Computed values

[SevenNet-l3i5 (machine-learned potential)] rhombohedral RuLiS3 in R-3, no. 148: elastic constant C44 = 14.17 GPa, Hill-averaged Poisson ratio = 0.348, isotropic aggregate V_P = 4.136 km s⁻¹, transverse elastic wave velocity in the polycrystal = 1.997 km s⁻¹, Θ_D (elastic) = 260.1 K
[MACE-MPA-0 (machine-learned potential)] RbMoBr6 in R-3m: elastic constant C11 = 6.03 GPa, elastic constant C12 = 7.07 GPa, elastic constant C13 = 5.60 GPa, elastic constant C33 = 18.85 GPa, elastic constant C44 = 1.95 GPa
[r2SCAN+D3(BJ)] monoclinic Ti6P3Se4S2 in C2/m, no. 12, in the unit cell of Hf6P3Se4S2: mean density of states in a window of roughly ±0.4 eV centred on E_F = 0.477 states/eV per atom
[CHGNet 0.3.0 (machine-learned potential)] monoclinic Al4Cu4NiCo in Cm, no. 8: volume per atom = 13.3 Å^3/atom
[PBEsol] CrBiTe2 in R-3m: volume per atom = 28.2 Å^3/atom
[PBEsol] monoclinic MnBa2B2O6 in C2/m, no. 12, AFM, alternating (010) planes: net magnetic moment μ = 0.00 μB per atom
[r²SCAN] tetragonal Mo5Si3 in I4/mcm, +0.75% uniaxial strain along [110]: volume per atom = 14.3 Å^3/atom [experiment: unstrained Mo5Si3 (I4/mcm): volume 14.17 Å³/atom (diffraction)]
[r²SCAN] tetragonal GaCuNi2 in P4/mmm, no. 123 (remark: doubtful): Fermi-surface average of v_F = 4.020 10⁵ m/s